We ran GGA-PBE on Fe₂BeSi in Fm3̄m and found that its ΔHf is -0.4 eV per atom.
When TcSi in Pm-3m is calculated with GGA-PBEsol, the ΔHf is -0.5 eV per atom.
When La2Ni12P5 in P21/m is calculated with r2SCAN meta-GGA, the ΔHf is -0.7 eV per atom.
When BaSrCaO₃ in P3m1 is calculated with r2SCAN+rVV10, the ΔHf is -3.0 eV per atom.
We ran r2SCAN meta-GGA on Be₈B₃ in I4/mmm and found that its ΔHf is 0.2 eV per atom.
We ran r2SCAN+rVV10 on BaRhPbBi in Cmcm and found that its ΔHf is -0.6 eV per atom.
When BiB₃O₆ in I4̄2d is calculated with r2SCAN meta-GGA, the ΔHf is -2.2 eV per atom.
We ran r2SCAN+rVV10 on Cu₂WTe₄ in P4̄2m and found that its ΔHf is 0.0 eV per atom.
We ran HSE06+D3 on Zr3Po3Cl14 in P1 and found that its ΔHf is -1.6 eV per atom.
When RbAgZn in P4/nmm is calculated with GGA-PBE, the ΔHf is 0.0 eV per atom.
When γ-TiAl is calculated with GGA-PBEsol, the ΔHf is -0.4 eV per atom. As measured, it has a formation enthalpy of -72.7 kJ/mol.
We ran r2SCAN+D4 on tetragonal BiOI in P4/nmm and found that its ΔHf is -1.1 eV per atom.
We ran r2SCAN meta-GGA on UTiB₄ in P6/mmm and found that its ΔHf is -0.9 eV per atom.
When ZrVO₃(PO₄) in P1̄ is calculated with r2SCAN meta-GGA, the ΔHf is -2.9 eV per atom.
We ran r2SCAN meta-GGA on ZrMoP in P6̄2m (ISPIN = 1) and found that its ΔHf is -1.1 eV per atom.
When CaIn₂Pb₂ in C2/m is calculated with r2SCAN meta-GGA, the ΔHf is -0.3 eV per atom.
We ran rev-vdW-DF2 on Ti₂NCl₂ in R3̄m and found that its ΔHf is -1.9 eV per atom.
When CsAgH2 in P4/mmm is calculated with r2SCAN+rVV10, the ΔHf is -0.1 eV per atom.
When galena (PbS) is calculated with r2SCAN meta-GGA, the ΔHf is -0.7 eV per atom. When it is measured, the formation enthalpy is -100.4 kJ/mol (298 K).
We ran r2SCAN meta-GGA on K4GeSi2Te6 in C2 and found that its ΔHf is -0.7 eV per atom.
We ran r2SCAN meta-GGA on KBr₂F in Pmc2₁ and found that its ΔHf is -1.4 eV per atom.
When Cs₂Ti₂O₅ in C2/m is calculated with r2SCAN meta-GGA, the ΔHf is -2.9 eV per atom.
When Na₃Y₂Rh₉O₁₈ in C2/m is calculated with r2SCAN meta-GGA, the ΔHf is -1.5 eV per atom.
We ran r2SCAN meta-GGA on LiAlS₂ in Pna2₁ and found that its ΔHf is -1.5 eV per atom.